Sr2CrO4 [Fmmm]; PBEsol (remark: not the ground state; doubtful: it relaxed to a cell whose proportions differ from the given one's by over 8%); net moment 0.00 μB per atom
Cs3V2F9 [P63/mmc]; r2SCAN; net moment 0.29 μB per atom
FeCoPd [P3m1, no. 156]; WC; net moment 1.60 μB per atom
Sc₂FeAlO₆ [C2/m, no. 12]; HSE06 (remark: doubtful); net moment 0.19 μB per atom
BeTaMoNi₃ [P-3m1, no. 164]; PBE; net moment 0.00 μB per atom
SmPd2Al2 [I4/mmm]; PBE; net moment 1.20 μB per atom
Fe₄Ni [Fmmm, no. 69]; r2SCAN; net moment 2.23 μB per atom [experimental value: Fe0.8Ni0.2 (alloy): saturation moment per atom = 2.22 μB]
spinel CoRh₂O₄, (001) in-plane biaxial strain of +2%, no out-of-plane cell relaxation; mBJ; net moment 0.00 μB per atom
NaCoF4 [Cmmm]; HSEsol; net moment 0.67 μB per atom
Sn₁₁VO₂₄ [Pmm2, no. 25]; PBE; net moment 0.01 μB per atom
CoPb [Pm-3m, no. 221]; r2SCAN; net moment 0.60 μB per atom
MnCoSn₄ [I422, no. 97], +1.5% (110) biaxial strain; PBE (remark: doubtful); net moment 0.00 μB per atom
Sr2SnRuO6 [I4/m]; PBE; net moment 0.20 μB per atom
TiVFe₂ [P4/mmm, no. 123]; r2SCAN (remark: doubtful); net moment 0.23 μB per atom
Gd₂SeTe [R-3m, no. 166]; PBE; net moment 0.00 μB per atom
PdCuTi₄ [P4/mmm, no. 123]; PBE; net moment 0.28 μB per atom
CrVO₃ [R3c, no. 161], +0.5% (0001) biaxial strain; PBEsol; net moment 0.20 μB per atom
cubic SrVO₃ [Pm-3m, no. 221], FM; RPBE (remark: doubtful); net moment 0.08 μB per atom
Co₂AgCu₂ [R-3m, no. 166], +1.2% (0001) biaxial strain; PW91; net moment 0.68 μB per atom
Cr₃Fe₃Sn₂ [P-6m2, no. 187]; PBE; net moment 0.90 μB per atom
Mn₂CoNiP₂ [Pmn2₁, no. 31], (001) in-plane biaxial strain of +4.5%, no out-of-plane cell relaxation; PBEsol; net moment 0.90 μB per atom
TaNbMo2Co12 [P-6m2], +1% biaxial strain in the (0001) plane; LDA; net moment 0.00 μB per atom
bcc Fe [Im-3m, no. 229]; PBE; net moment 2.17 μB per atom [experimental value: saturation moment per atom = 2.2 μB (bcc)]
MnNi₂O₃ [P-3m1, no. 164]; PBE; net moment 1.28 μB per atom